Computed values

As2Ba2MnO2Zn2 (I4/mmm), spins ferromagnetic by GGA-PBEsol → formation energy -1.33 eV per atom
Ga4SSe3 (P63mc), at 1.5 GPa by AK13 → mean electron effective mass 0.64 electron masses
Ag2AlGaTe6Zn2 (P1) by optB88-vdW (remark: doubtful: it includes the strain energy of another functional's geometry) → formation energy -0.34 eV per atom
rhombohedral barium bismuthate by r²SCAN → volume 16.6 Å³ per atom [measured: volume 16.58 Å³/atom (diffraction)]
Pu2C3-type yttrium sesquicarbide, +0.8% uniaxial strain along [001] by r²SCAN → density of states within about 0.4 eV of the Fermi level 0.337 states/eV per atom, energy relative to the unstrained cell 0.600 meV/atom, uniaxial stress, positive in tension 1.795 GPa
Ta3Ir2 (P4/mmm) by r²SCAN → density 18.72 g/cm³, mean distance to the nearest neighbour 2.793 Å, lattice constant a 2.885 Å, lattice constant c 19.77 Å, mean distance from the Ta site to its first shell of neighbours 2.903 Å
Ag2LiSbSe4 (P-42m) by r²SCAN → volume 34.7 Å³ per atom
Ni4N3 (I4/mmm) by GGA-PBEsol (remark: doubtful) → formation energy 0.26 eV per atom
Li2Ba2BiSb (Imma), -1% biaxial strain in the (001) plane by HSE → calculated smallest direct gap 0.684 eV, energy relative to the unstrained cell 1.339 meV/atom, mean in-plane stress, positive in tension -0.622 GPa
Ca3PSb (Pmmn) by r²SCAN → mean electron effective mass 0.45 electron masses
Fe4Ir (I4/m), +2.4% biaxial strain in the (100) plane by PET-OMat-S (machine-learned potential) → energy relative to the unstrained cell 11.25 meV/atom, mean in-plane stress, positive in tension 5.925 GPa
S3SeZr2 (Fmm2), at 4 GPa by GFN1-xTB (tight binding) → density of states within about 0.2 eV of the Fermi level 1.286 states/eV per atom
HfMo2Se2Te4 (P3m1) by PET-OMAD-S (machine-learned potential) (remark: doubtful: it includes the strain energy of another functional's geometry) → formation energy -0.56 eV per atom
Cl2H4K3Rb3 (C2) by BLYP+D3 → formation energy -1.08 eV per atom
Mg3STe2 (P3m1) by GGA-PBEsol → formation energy -0.97 eV per atom
Ag8Zr (I4/mmm) by GFN1-xTB (tight binding) → shear modulus (Hill average) 21.98 GPa, Young's modulus (Hill average) 61.49 GPa, elastic constant C11 132.3 GPa, elastic constant C12 77.17 GPa, elastic constant C13 92.97 GPa, elastic constant C33 122.4 GPa
Mg2O6Sn3Zn (Pm) by HSE → calculated smallest direct gap 2.153 eV, median energy of the optical transitions 6.032 eV
Se2Te (R-3m) by HLE17 → calculated smallest direct gap 0.320 eV
In4AlP3SbAs (Cm), P1 order with 67% unlike pairs by r²SCAN → energy relative to the Cm order 3.625 meV/atom
NbS2 (niobium disulfide) (R3m) by RPA@r2SCAN → formation energy -1.22 eV per atom [measured: NbS2 (phase not stated): formation enthalpy -356 kJ/mol (298.15 K)]
CrLiO4Rb (P63) by HSE → elastic constant C33 63.67 GPa, elastic constant C44 17.58 GPa, Poisson's ratio (Hill average) 0.270, longitudinal speed of sound in a polycrystal 4.135 km/s, transverse speed of sound in a polycrystal 2.320 km/s, elastic Debye temperature 300.6 K
GeH4 (germane) (I-43m) by HSE06+D3 (remark: doubtful: two programs disagree under rev-vdW-DF2) → mean electron effective mass 1.36 electron masses
La2SbTe (Cmme) by HSE → density of states within about 0.4 eV of the Fermi level 0.380 states/eV per atom
FeGa2MnNi4 (P4/mmm), +3% uniaxial strain along [001], other dimensions held by HISS (remark: doubtful: it relaxed to a cell whose proportions differ from the given one's by over 8%) → density of states within about 0.2 eV of the Fermi level 0.198 states/eV per atom, spin polarisation near the Fermi level 20.87 %, largest spin moment on one atom 4.228 μB, energy relative to the unstrained cell 7.400 meV/atom, uniaxial stress, positive in tension 6.442 GPa